Computed values

monoclinic Ti2MnNiSi2 (space group P21/m, #11); r²SCAN+rVV10; net magnetization 0.00 μB/atom
trigonal WRe3C2 (space group P3m1, #156); r2SCAN meta-GGA; shear modulus of elasticity 239.3 GPa; E-modulus 598 GPa
monoclinic Cu2SnTaTe5 (space group P2, #3); r²SCAN+rVV10; calculated electronic band gap 0.00 eV
hexagonal CaAs (space group P-62m, #189); r²SCAN+rVV10; net magnetization 0.00 μB/atom
orthorhombic Ba2RuO3N (space group Immm, #71); r2SCAN meta-GGA; ρ_calc 6.86 g/cm^3; decomposition energy (negative if stable) 100 meV atom⁻¹; atomisation energy per atom 5.22 eV atom⁻¹; total density of states (TDOS) at EF 0.29 per eV per atom
orthorhombic Bi2O3 (space group Pmn21, #31); r2SCAN meta-GGA; mean atomic volume 19.8 A^3/atom [experiment: Bi2O3 (P-421c): volume 16.88 Å³/atom (diffraction)]
rhombohedral ScSnO2 (space group R-3m, #166); r2SCAN meta-GGA; mean atomic volume 14.9 A^3/atom
FeGaGe2 (space group P-3m1); r2SCAN meta-GGA; ρ_calc 6.00 g/cm^3; decomposition energy (negative if stable) 30 meV atom⁻¹; atomisation energy per atom 3.84 eV atom⁻¹; total density of states (TDOS) at EF 0.20 per eV per atom